First-principles data

HSE06 run on LuBiO4 (space group P2/c) finished: calculated Eg^dir = 2.06 eV, calculated band gap in the presence of spin-orbit coupling = 2.05 eV, calculated minimum direct band gap with spin-orbit coupling = 2.10 eV
r2SCAN+U+rVV10 run on KNiPdBr6 (space group C2) finished: calculated Eg^dir = 0.57 eV
HSE06 run on Mn2PdO6 (space group C2/m) finished: calculated Eg^dir = 3.14 eV
HSE06 run on Mg2CdZnO4 (space group I-42m) finished: calculated Eg^dir = 2.99 eV, calculated band gap in the presence of spin-orbit coupling = 2.98 eV
HSE06 run on C4H10NO5P (space group P-1) finished: calculated Eg^dir = 7.81 eV, calculated band gap in the presence of spin-orbit coupling = 7.79 eV
HSE06 run on Li4ThSe4 (space group C2/m) finished: calculated Eg^dir = 2.92 eV, calculated band gap in the presence of spin-orbit coupling = 2.77 eV, calculated minimum direct band gap with spin-orbit coupling = 2.87 eV
HSE06 run on LaZnPO (space group P4/nmm) finished: calculated Eg^dir = 1.43 eV, calculated band gap in the presence of spin-orbit coupling = 1.40 eV; vs lab value: band gap = 1.5 eV (approximate)
HSE06 run on VOF3 (space group Pca21) finished: calculated Eg^dir = 5.03 eV, calculated band gap in the presence of spin-orbit coupling = 5.03 eV
HSE06 run on C39H31NO4S (space group P1) finished: calculated Eg^dir = 3.27 eV, calculated band gap in the presence of spin-orbit coupling = 3.27 eV
HSE06 run on FrLi2Bi (space group Pmmn) finished: calculated Eg^dir = 0.58 eV, calculated band gap in the presence of spin-orbit coupling = 0.23 eV, calculated minimum direct band gap with spin-orbit coupling = 0.27 eV
HSE06 run on Rh2TeSeBr2 (space group Cm) finished: calculated Eg^dir = 1.57 eV, calculated band gap in the presence of spin-orbit coupling = 1.51 eV, calculated minimum direct band gap with spin-orbit coupling = 1.52 eV
HSE06 run on TeSe2O6 (space group P21/c) finished: calculated Eg^dir = 2.98 eV, calculated band gap in the presence of spin-orbit coupling = 2.71 eV, calculated minimum direct band gap with spin-orbit coupling = 2.84 eV
HSE06 run on BaY2MnS5 (space group I4/mcm) finished: calculated Eg^dir = 2.09 eV
HSE06 run on Ba2GaSe4 (space group P21/c) finished: calculated Eg^dir = 1.91 eV, calculated band gap in the presence of spin-orbit coupling = 1.89 eV; vs lab value: band gap = 1.63 eV (UV/vis/NIR diffuse reflectance)
HSE06 run on C10H14ClNO3 (space group P21) finished: calculated Eg^dir = 4.72 eV, calculated band gap in the presence of spin-orbit coupling = 4.72 eV
HSE06 run on BaEuInNbO6 (space group F-43m) finished: calculated Eg^dir = 2.87 eV
HSE06 run on Tl2AgPu3O12 (space group C2/m) finished: calculated Eg^dir = 1.94 eV
HSE06 run on Na10SrSn12 (space group I-43m) finished: calculated Eg^dir = 1.04 eV, calculated band gap in the presence of spin-orbit coupling = 1.00 eV, calculated minimum direct band gap with spin-orbit coupling = 1.03 eV
r2SCAN run on CdMnCr4S8 (space group F-43m) finished: calculated Eg^dir = 1.21 eV
HSE06 run on FrZnVP6O18 (space group P1) finished: calculated Eg^dir = 3.54 eV, calculated band gap in the presence of spin-orbit coupling = 3.47 eV
HSE06 run on TlBeCl3 (space group C2/m) finished: calculated Eg^dir = 4.93 eV, calculated band gap in the presence of spin-orbit coupling = 4.59 eV, calculated minimum direct band gap with spin-orbit coupling = 4.59 eV
GW (G0W0 from r2SCAN) run on Sr2Ca2As2O (space group I4/mmm) finished: calculated Eg^dir = 2.33 eV, QP weight at the VBM = 0.77, renormalisation factor Z at the conduction-band minimum = 0.79, calculated band gap in the presence of spin-orbit coupling = 2.21 eV, calculated minimum direct band gap with spin-orbit coupling = 2.24 eV
HSE06 run on Na2PtO3 (space group Fddd) finished: calculated Eg^dir = 3.35 eV, calculated band gap in the presence of spin-orbit coupling = 3.28 eV, calculated minimum direct band gap with spin-orbit coupling = 3.30 eV
HSE06 run on K3Y2ScO6 (space group C2/m) finished: calculated Eg^dir = 5.64 eV, calculated band gap in the presence of spin-orbit coupling = 5.48 eV
HSE06 run on Rb4Zr6CCl18 (space group C2/m) finished: calculated Eg^dir = 1.90 eV, calculated band gap in the presence of spin-orbit coupling = 1.88 eV
HSE06 run on C9H15N3O6S (space group P-1) finished: calculated Eg^dir = 3.24 eV, calculated band gap in the presence of spin-orbit coupling = 3.23 eV
HSE06 run on NaSr2PuTe4 (space group P2/m) finished: calculated Eg^dir = 1.63 eV
GW (G0W0 from r2SCAN) run on CaPdP2O7 (space group Imma) finished: calculated Eg^dir = 2.85 eV, QP weight at the VBM = 0.77, renormalisation factor Z at the conduction-band minimum = 0.77, calculated band gap in the presence of spin-orbit coupling = 2.83 eV, calculated minimum direct band gap with spin-orbit coupling = 2.85 eV
HSE06 run on ZnInGaTe2Se2 (space group C2) finished: calculated Eg^dir = 1.76 eV, calculated band gap in the presence of spin-orbit coupling = 1.59 eV, calculated minimum direct band gap with spin-orbit coupling = 1.59 eV
HSE06 run on Li3Ni2Fe2O8 (space group P-1) finished: calculated Eg^dir = 1.58 eV
HSE06 run on Pr2Ta2O7Cl2 (space group C2/m) (remark: 4f levels left out) finished: calculated Eg^dir = 4.66 eV, calculated band gap in the presence of spin-orbit coupling = 4.59 eV, calculated minimum direct band gap with spin-orbit coupling = 4.59 eV
HSE06 run on KMnPuCl6 (space group P-31c) finished: calculated Eg^dir = 3.65 eV